Calculated properties

With LDA, we obtain for V3CrN4 (space group R-3m) (remark: doubtful) a net magnetic moment of 0.21 μB per atom.
Calculations on CoRh$_{2}$MgC (space group P4/mmm, No. 123) with LDA yield a net magnetic moment of 0.00 μB per atom.
Calculations on Sn$_{2}$Mn$_{2}$Lu (space group I4/mmm, No. 139) ((100)-plane biaxial strain: -4.5%) with r2SCAN (remark: not the ground state) yield a net magnetic moment of 0.00 μB per atom.
With PBEsol+D3(BJ), we obtain for Pu2Rh2In (space group P4/mbm) (+1.5% shear strain between [110] and [001]) a net magnetic moment of 1.96 μB per atom.
With optB86b-vdW, we obtain for MnSO$_{4}$ (space group Cmcm, No. 63) ((001)-plane biaxial strain: -3.6%) a net magnetic moment of 0.83 μB per atom.
With PBEsol, we obtain for MgNi$_{7}$ (space group Fm$\bar{3}$m, No. 225) ((001)-plane biaxial strain: -0.5%) (remark: doubtful) a net magnetic moment of 0.37 μB per atom.
With vdW-DF2, we obtain for SnIn$_{3}$Ni$_{12}$ (space group P4/mmm, No. 123) a net magnetic moment of 0.00 μB per atom.
With mTASK, we obtain for RuSrTeO$_{6}$ (space group P312, No. 149) ((0001)-plane biaxial strain: -0.75%) a net magnetic moment of 0.22 μB per atom.
Calculations on RuCrCoGa (space group F-43m) with PBEsol yield a net magnetic moment of 0.51 μB per atom.
With HSE06, we obtain for GaFe$_{5}$ (space group C2/m, No. 12) (FM) a net magnetic moment of 2.28 μB per atom.
Calculations on AuMo$_{2}$Se$_{4}$ (space group Fd$\bar{3}$m, No. 227) (lattice parameters set to Cr$_{2}$AuSe$_{4}$ values) with PBEsol yield a net magnetic moment of 0.25 μB per atom.
Calculations on HgFeLa$_{2}$O$_{6}$ (space group R$\bar{3}$, No. 148) (lattice parameters set to La$_{2}$FeZnO$_{6}$ values) with PBEsol yield a net magnetic moment of 0.20 μB per atom.
Calculations on Pd$_{2}$Co$_{3}$ (space group R$\bar{3}$m, No. 166) (FM) with HSE06 yield a net magnetic moment of 1.27 μB per atom.
With r2SCAN, we obtain for LaCo2As2 (space group I4/mmm) a net magnetic moment of 0.39 μB per atom. In experiments on it, the saturation moment per atom is 0.2 μB (single crystal, 2 K, magnetization against field).
With MGGAC, we obtain for Ir$_{2}$MnTa (space group Pmmm, No. 47) (external pressure of 4 GPa) (remark: not the ground state) a net magnetic moment of 0.00 μB per atom.
With HSE06, we obtain for TiMnAgSe$_{4}$ (space group C2/m, No. 12) (lattice parameters set to AgMnTiS$_{4}$ values) a net magnetic moment of 0.00 μB per atom.